{"formula": "spinel mercury thioindate", "measured": "band gap 2.0 eV (spinel)", "xc": "HSE06 with spin-orbit coupling", "calculated band gap [eV]": 1.49}
{"formula": "CrAlMgO₄ spinel", "sg": "Imma", "xc": "r²SCAN", "shear modulus [GPa]": 93, "Young's modulus [GPa]": 240}
{"formula": "monoclinic FeSrTeO₆", "sg": "C2", "xc": "r2SCAN+U", "remark": "the magnetic order is undecided", "net moment [μB per atom]": 0.44}
{"formula": "monoclinic SiTeS", "sg": "P2₁/c", "xc": "r²SCAN", "energy of formation [eV per atom]": -0.41}
{"formula": "triclinic Al₁₅PdY₁₆O₄₈", "sg": "P1̄", "xc": "GGA-PBEsol", "energy of formation [eV per atom]": -3.33}
{"formula": "(112̄0) Chevrel-phase Mo₆LaSe₈ surface", "xc": "r²SCAN", "work function [eV]": 5.12}
{"formula": "trigonal gallium sesquiselenide", "sg": "P3̄m1", "measured": "Ga2Se3 (Cc): volume 24.56 Å³/atom (diffraction)", "xc": "r2SCAN+rVV10", "volume [Å³ per atom]": 22.2}
{"formula": "monoclinic SrBa₅O₆", "sg": "C2/m", "xc": "HSE06", "calculated band gap [eV]": 3.48}
{"formula": "tetragonal Bi₃In₅", "sg": "I4/mcm", "xc": "GGA-PBEsol", "density [g/cm³]": 8.93, "energy above competing phases [meV/atom]": 28, "states at Fermi level [per eV per atom]": 0.51}
{"formula": "cubic Bi₄Hg₃Ba₃", "sg": "I4̄3d", "xc": "r2SCAN+rVV10", "elongation of the equilibrium shape": 1, "flatness of the equilibrium shape": 1, "mean surface energy of the equilibrium shape [J/m²]": 0.628, "formation energy of a 5 nm particle [eV per atom]": -0.579, "sphericity of the equilibrium shape": 0.98}
{"formula": "tetragonal Zr₂Sb₂H", "sg": "P4̄m2", "xc": "r2SCAN+rVV10", "bulk modulus [GPa]": 85}
{"formula": "Ca2Mg(BO3)2", "sg": "C2/m", "case": "(11-2) surface", "xc": "r²SCAN", "surface energy [J/m²]": 0.67}